Task: estimate the HSEsol result for CuIr2Ru (P4/mmm, #123).
Answer: lowest Γ-point phonon frequency excluding acoustic modes (imaginary reported as negative) 120.5 cm⁻¹

Task: estimate the PET-OMAD-S (machine-learned potential) result for RuTa3 (Fm-3m, #225) (remark: without LO-TO splitting).
Answer: top zone-centre optical mode 195 cm⁻¹

Q: What does DFT-LDA give for AlCu2Ta (P4/mmm, #123) (on the lattice of TaCo2Al) (remark: doubtful)?
A: The DOS within ~0.2 eV of EF is 0.479 states/eV per atom.

Task: estimate the GGA-PBEsol result for SnIn2HgI4 (C2/m, #12).
Answer: electron effective mass 0.23 mₑ

Task: estimate the SevenNet-l3i5 (machine-learned potential) result for A15 IrTi3 (Pm-3n, #223) (+2.4% biaxial strain in the (001) plane).
Answer: V/N 16 Å^3/atom
As measured, unstrained IrTi3 (Pm-3n) has a volume of 15.71 Å³/atom (diffraction).

Task: estimate the GGA-PBEsol result for KClF6 (R-3, #148) (+2.25% uniaxial strain along [11-20], other dimensions held).
Answer: E(ε) − E(0) 0.387 meV per atom and uniaxial stress (+ tensile, − compressive) 0.401 GPa

Task: estimate the HSEsol result for Sr2GeO4 (I4/mmm, #139) (+1.5% biaxial strain in the (001) plane, other dimensions held).
Answer: calculated E_gap 4.2 eV

Task: estimate the rev-vdW-DF2 result for InGaS2 (Cm).
Answer: mass density 4.660 g/cm^3, mean NN distance 2.420 Å, length of lattice vector a 10.98 Å, unit-cell edge length b 3.784 Å, c-axis lattice parameter 4.559 Å and β (conventional cell) 110.7 °

Q: What does GAM give for PtV2S2Se4 (P3m1, #156) (remark: doubtful: it includes the strain energy of another functional's geometry)?
A: The ΔEf is -0.2 eV atom⁻¹.

Task: estimate the r2SCAN+D3(BJ)-ATM result for Cs4Au2PBi (Amm2, #38).
Answer: direction-averaged optical dielectric constant 6.516 and static refractive index n(0) averaged over directions 2.553

Q: What does AM05 give for BiHgNaBr3Cl3 (P1, #1)?
A: The V/N is 34 Å^3/atom.

Q: What does r2SCAN+D3(BJ) give for CCl2F2 (Fdd2, #43) (at 1.5 GPa)?
A: The lowest Γ-point phonon frequency excluding acoustic modes (imaginary reported as negative) is 26.35 cm⁻¹.

Q: What does SevenNet-l3i5 (machine-learned potential) give for CrMo4 (I4/m, #87)?
A: The elastic modulus C44 is 34.72 GPa, the Poisson's ratio (Hill) is 0.421, the vL (polycrystal) is 5.482 km s⁻¹, the vt (polycrystal) is 2.023 km s⁻¹ and the θD^el is 276.6 K.

Q: What does optB88-vdW give for CaNaAt3 (P6_3/mmc, #194) (at 3 GPa)?
A: The calculated direct gap Eg,dir is 1.469 eV.

Task: estimate the BEEF-vdW result for SnAg4Cu (C2/m, #12).
Answer: V/N 19 Å^3/atom

Q: What does r2SCAN meta-GGA give for InHg2KSe4 (I222, #23) (+1.5% shear strain between [100] and [010])?
A: The E(ε) − E(0) is 0.302 meV per atom and the shear stress is 0.206 GPa.

Q: What does r2SCAN+rVV10 give for WCo2B4 (Immm)?
A: The DOS within ~0.2 eV of EF is 0.224 states/eV per atom.

Q: What does HSEsol give for rock-salt ZrN (Fm-3m) (-1.2% uniaxial strain along [001])?
A: The DOS within ~0.2 eV of EF is 0.268 states/eV per atom, the Fermi-surface average of vF is 12.30 10⁵ m/s, the E(ε) − E(0) is 3.452 meV per atom and the uniaxial stress (+ tensile, − compressive) is -7.871 GPa.

Q: What does PET-OMat-S (machine-learned potential) give for VZr4HfN6 (P3m1, #156) (remark: not the ground state)?
A: The isotropic shear modulus μ (Hill approximation) is 129.1 GPa, the Young's modulus E in the Hill approximation is 328.1 GPa, the elastic modulus C11 is 393.4 GPa, the elastic modulus C12 is 143.8 GPa, the elastic modulus C13 is 172.6 GPa and the elastic modulus C33 is 380.4 GPa.

Task: estimate the DFT-LDA result for Al2NP (P3m1, #156) (at 3 GPa).
Answer: V/N 14 Å^3/atom

Task: estimate the PBEsol+SOC result for AgNiZr2 (Fm-3m, #225).
Answer: calculated E_gap 0.0 eV

Q: What does AM05 give for B-V2O5 (C2/c) (+4.5% shear strain between [001] and [010])?
A: The calculated E_gap is 1.4 eV.
Experimentally, unstrained V2O5 (orthorhombic, Pmmn) has an optical gap of 2.2 eV (single crystal, optical absorption edge).

Task: estimate the PBEsol+DMFT result for InNi2Au3 (P-6m2, #187).
Answer: largest long-lived d-shell local moment in the paramagnetic state 0.214 μB, maximum short-time (τ = 0) d-shell moment 0.995 μB and quasiparticle mass enhancement factor m*/mb 1.733

Task: estimate the SevenNet-0 (machine-learned potential) result for Sc4C2SbTe (P-6m2, #187).
Answer: V/N 18 Å^3/atom